Calculated properties

Formula  Symmetry  Case  experiment  Functional  Result
Nb4IrCu3  P4/mmm  -  -  PBEsol  volume 15 Å³/atom
Si3GeSn2  Imm2  [010] axis strained uniaxially by +2%  -  PBEsol  energy relative to the unstrained cell 3.169 meV/atom; uniaxial stress, positive in tension 2.074 GPa
SnSi5Ge6  Cm  [010] axis strained uniaxially by +1%  -  MACE-MPA-0 (machine-learned potential)  energy relative to the unstrained cell 0.646 meV/atom; uniaxial stress, positive in tension 0.911 GPa
SiO2  Fd-3m  -  volume = 15.04 Å³/atom (diffraction)  PBE  volume 17 Å³/atom